Calculated properties

Formula & Symmetry & System & Functional & Remark & Volume [Å3/atom] & observed \\
\hline
Ta$_3$CN$_2$ & Amm2 & - & DFT (r2SCAN) & - & 12 & - \\
ordered Al$_{0.5}$In$_{0.5}$SiS$_3$ & Cm & uniaxial strain ε = -1.2% along [100] & HSE06+D3(BJ) & - & 20 & - \\
Li$_3$TaS$_4$ & P$\bar{4}$3m & - & DFT-PBEsol & - & 27 & - \\
MgPb5SSe5 & P2/m & - & DFT-PBEsol & - & 27 & - \\
Li$_2$BaP$_2$ & I4/mmm & - & DFT-PBEsol & - & 19 & - \\
ordered Ir$_3$Si$_{0.5}$Ge$_{0.5}$ & I$\bar{4}$2m & uniaxial strain ε = +1.5% along [001] & DFT-PBEsol & - & 14 & - \\
ordered BeTe$_{0.75}$Se$_{0.25}$ & Amm2 & - & PET-MAD-S 1.6+D3(BJ) (machine-learned potential) & - & 22 & - \\
BaRh$_2$Mg$_3$ & P6/mmm & - & SevenNet-0 (machine-learned potential) & doubtful: it relaxed to a cell whose proportions differ from the given one's by over 8% & 22 & - \\
PtCuAgZn & P4mm & - & HSE03+SOC & - & 15 & - \\
MgTe (magnesium telluride) & F$\bar{4}$3m & -2% isotropic strain within the (111) plane & DFT (r2SCAN) & - & 33 & unstrained MgTe (P63mc): volume 33.00 Å³/atom (diffraction) \\
SrLaPt$_2$Sb$_2$ & P$\bar{3}$m1 & - & AM05 & - & 26 & - \\
Fe$_2$As$_2$O$_7$ & C2/m & - & vdW-DF-cx & - & 12 & - \\
ordered In$_{0.5}$Al$_{0.5}$P & Pmmn & - & DFT (r2SCAN) & - & 18 & - \\
beta-MgAgSb & P4/nmm & - & CHGNet 0.3.0 (machine-learned potential) & - & 23 & MgAgSb (I-4c2): volume 22.27 Å³/atom (diffraction) \\
ordered BaSe$_{0.25}$Te$_{0.75}$ & Cmmm & - & hybrid DFT (HSE06) & - & 42 & - \\
C40 VSi2 & P6222 & - & rVV10 & - & 13 & volume 12.82 Å³/atom (diffraction) \\